Computed values

[r2SCAN] Al2InP3 (Cc): incompressibility = 83 GPa
[r2SCAN+rVV10] zinc blende ZnS (F-43m): incompressibility = 81 GPa [experimental value: bulk modulus = 77.1 GPa (sphalerite, 298 K, adiabatic)]
[r2SCAN] cubic perovskite BaNbO3 (Pm-3m): incompressibility = 185 GPa
[LDA] CuAu-type HgTi: incompressibility = 138 GPa
[r2SCAN] AlFe2Y (Pmma): incompressibility = 90 GPa
[r2SCAN] C15b Ni4MgCa: incompressibility = 117 GPa
[r2SCAN+U] V3O6(AsO4) (P-4): incompressibility = 37 GPa
[r2SCAN] Ga6Fe6Sc (Immm): incompressibility = 131 GPa
[r2SCAN+U] MoNiSr2O6 (I4/m): incompressibility = 152 GPa
[r2SCAN+rVV10] Mo2TaTi2 (R-3m): incompressibility = 188 GPa
[r2SCAN] Sn5Cu6 (C2/c): incompressibility = 94 GPa [experimental value: bulk modulus = 84.4 GPa (ultrasonic pulse-echo)]
[r2SCAN+U] KNi3P3O11 (P21/c): incompressibility = 86 GPa
[r2SCAN] GaKH4 (Pnma): incompressibility = 13 GPa
[r2SCAN] MnNb8 (C2/m): incompressibility = 153 GPa
[r2SCAN+U] SnTi3O8 (P2): incompressibility = 219 GPa
[r2SCAN+U+rVV10] Cu3NiO6H6Cl2 (R-3m): incompressibility = 79 GPa
[r2SCAN] Sr7Zr(BO3)6 (R-3): incompressibility = 44 GPa
[r2SCAN] NiSbAs (Pmn21): incompressibility = 109 GPa
[r2SCAN] SnGe2Si (I-42d): incompressibility = 68 GPa
[r2SCAN] CaIr3Si2 (Imma): incompressibility = 195 GPa
[r2SCAN] CaAl2Si2-type Mg2BaAs2 (P-3m1): incompressibility = 49 GPa
[r2SCAN] NaFeAlH6 (P312): incompressibility = 52 GPa
[r2SCAN] FeGa3 (P42/mnm): incompressibility = 118 GPa
[r2SCAN] InZn2Ti2 (I4/mmm): incompressibility = 106 GPa
[r2SCAN] LaAgNb2O7 (I-4m2): incompressibility = 109 GPa
[r2SCAN] ZnLiP (F-43m): incompressibility = 70 GPa
[r2SCAN] LaB4 (P4/mbm): incompressibility = 173 GPa
[r2SCAN] MnPd5Zn2 (I4/mmm): incompressibility = 159 GPa
[r2SCAN] Fe6ZrGe4 (R-3m): incompressibility = 148 GPa
[r2SCAN] MnLaSbO6 (P312): incompressibility = 152 GPa
[r2SCAN] Ni4Fe (I4/m): incompressibility = 210 GPa
[r2SCAN+U] alpha-Mn2O3 (Pbca): incompressibility = 175 GPa [experimental value: Mn2O3 (Ia-3): bulk modulus = 169.1 GPa (powder, synchrotron X-ray diffraction in a diamond anvil cell)]